First-principles data

r2SCAN+rVV10 run on molybdenum ditelluride (001) surface (Pmn2₁), Te termination above Te and Mo finished: E_vac − E_F = 4.76 eV [experimental value: MoTe2 (2H, P63/mmc): work function = 4.8 eV ((001) face, 300 K, photoelectron spectroscopy)]
r²SCAN run on Hf1 P1 Ti1 (11-20) surface (P-62m), 2 Hf termination above Ti finished: E_vac − E_F = 3.97 eV